At the DFT (PBE) level, a CaV2O6(110) slab (C2/m) (13.8 Å film) shows a surface energy γ of 0.43 J/m². According to DFT-LDA, F substituting for O in IrO2 (P42/mnm) (1 in 16) has a near-Fermi-level density of states (DOS, window half-width ≈ 0.4 eV) of 0.480 states/eV per atom. According to AM05, LuScP2 (P4/mmm) has a computed energy gap of 0.00 eV. According to DFT-LDA, Li2FeNiO4 (I-4m2) has a largest local spin magnetic moment μ_spin of 2.147 μB. At the MACE-MPA-0+D3(BJ) (machine-learned potential) level, MgCd3O4 (Pm) shows an E_form of -1.55 eV atom⁻¹. At the PET-MAD-S 1.6 (machine-learned potential) level, a GeSi2C2Sn(100) slab (I-4m2) (5.2 Å film) shows a surface energy γ of 1.55 J/m². According to DFT (PBEsol), Sb4SeS3I4 (Pm) has a mean interatomic distance between sulfur and its 3 nearest neighbouring atoms of 2.625 angstrom and a mean interatomic distance between selenium and its 3 nearest neighbouring atoms of 2.744 angstrom. At the r2SCAN meta-GGA level, the neutral B interstitial in NbVC (P3m1) (27-atom cell) shows a largest displacement of a host atom of 0.114 angstrom. According to r2SCAN+rVV10, the (11-20) surface of NaYAsBr (R3m) (12.4 Å film) has a computed energy gap of 1.83 eV. According to DFT (PBE), B substituting for C (site 2 of 5) in Hf2NbTi2C5 (R3m) (20% B) (remark: doubtful) has a near-Fermi-level density of states (DOS, window half-width ≈ 0.4 eV) of 0.273 states/eV per atom. At the PBE+D3(BJ) level, a nanosheet of BiSbSeTe2 (R3m) (1 layer) shows an E_form of -0.13 eV atom⁻¹. According to DFT (PBE), Ni2GeSi (Pmn2_1) has a near-Fermi-level density of states (DOS, window half-width ≈ 0.2 eV) of 0.311 states/eV per atom. According to DFT (PBE), a PtSn4-type IrSn4(110) slab (11.3 Å film) has a surface energy γ of 0.72 J/m². At the DFT (PBE) level, a GaAl2Sb3(010) slab (Cm) (13.0 Å film) shows an EA of 4.08 eV. At the DFT (PBE) level, YSn3 (Pm-3m) (remark: doubtful) shows a near-Fermi-level density of states (DOS, window half-width ≈ 0.2 eV) of 0.470 states/eV per atom. At the DFT-LDA level, a BeZnO2(110) slab (I-42d) (6.0 Å film) shows an EA of 3.94 eV. According to DFT-LDA, a CsICl2(10-10) slab (R-3m) (7.2 Å film) has a valence band maximum below the vacuum level of 6.08 eV. According to optB88-vdW, a neutral Si-on-C antisite in SnSi3CGe3 (R3m) (32-atom cell, from the pure elements) (remark: doubtful: it includes the strain energy of another functional's geometry) has an E_form of -0.71 eV. At the DFT (PBEsol) level, Mg2SiGeO6 (Cm) shows a mean interatomic distance between germanium and its 4 nearest neighbouring atoms of 1.764 angstrom and a mean interatomic distance between silicon and its 4 nearest neighbouring atoms of 1.677 angstrom. At the HSE06 hybrid DFT level, CdZnO2 (P3m1) (under -2.4% of biaxial strain in the (0001) plane (on the ordered crystal's own axes)) shows a computed largest Eg near the Fermi energy of 1.411 eV and a computed HOMO-LUMO gap of 1.411 eV. According to DFT (PBE), NaFeAs (P4/nmm) (remark: doubtful) has an E_form of -0.28 eV atom⁻¹. As measured, Ru2FeSn (Fm-3m) has an ordered moment of 3.16 μB (for Fe, at 15 K, by neutron diffraction, on a powder). According to DFT (PBEsol), L21 Ru2FeSn has a near-Fermi-level density of states (DOS, window half-width ≈ 0.2 eV) of 0.609 states/eV per atom, an average vF of 3.565 10⁵ m/s, a spin polarisation near the Fermi level of 53.17 % and a largest local spin magnetic moment μ_spin of 3.069 μB. According to MACE-MPA-0 (machine-learned potential), an YScN2(110) slab (P4/mmm) (7.1 Å film) has a surface energy γ of 1.05 J/m². At the vdW-DF-cx level, a nanosheet of BN (P-6m2) (4 layers) (remark: doubtful) shows a valence band maximum below the vacuum level of 6.08 eV.